DFT results

| Crystal | Space group | System | Method | Remark | Result | measured |
|---|---|---|---|---|---|---|
| K3Ta2BiO9 | P-3m1 | +2.25% biaxial strain in the (0001) plane, other dimensions held | DFT (r2SCAN) | - | calculated band-gap energy 1.39 eV | - |
| monoclinic KAsF₄ | #5 | (001) plane strained biaxially by +1.5% | r2SCAN+D3(BJ)-ATM | - | static k value 6.0 | - |
| trigonal SrSn₂Te₃ | #164 | - | rev-vdW-DF2 | - | atomic volume 35.0 A^3/atom | - |
| rhombohedral WNi₄ | #166 | - | DFT (PBEsol) | - | atomic volume 11.8 A^3/atom | WNi4 (I4/m): volume 11.67 Å³/atom (diffraction) |
| tetragonal PbSe₂ | #140 | (001) plane strained biaxially by +0.75% | DFT (r2SCAN) | - | atomic volume 27.5 A^3/atom | - |
| orthorhombic Mn₂OsSi | #47 | same cell size and shape as Mn₂FeSi | DFT (PBEsol) | - | mean NN distance 2.386 Å; ⟨d_NN⟩ (Os site, 8-fold coordination) 2.399 Å | - |
| cubic Ba₂RuZnO₆ | #225 | uniaxial [111] strain of -2% | hybrid DFT (HSE06) | not the ground state; doubtful: the cells may be in different spin or electronic states, so their differences needn't come from the stated change | calculated band-gap energy 0.90 eV | - |
| Ta4CO | C2/m | on the lattice of Ta4CN | HISS | - | average DOS within approximately ±0.2 eV of the Fermi level 0.322 states/eV per atom | - |
| orthorhombic HgCdZn₂Se₄ | #25 | - | DFT (r2SCAN) | - | directional harmonic mean hole mass ⟨1/m_h*⟩⁻¹ 0.200 m₀ | - |
| tetragonal Ag₂NaAsSe₄ | #82 | - | r2SCAN+D3(BJ) | - | calculated direct band gap 0.686 eV | - |
| trigonal BaCa₂P₂ | #164 | - | DFT (PBEsol) | - | static k value 16.1 | - |
| Sc4TiVCo6 | C2/m | - | DFT (r2SCAN) | doubtful | lowest q = 0 optical phonon frequency ν_opt (minus sign if imaginary) 112.1 cm⁻¹ | - |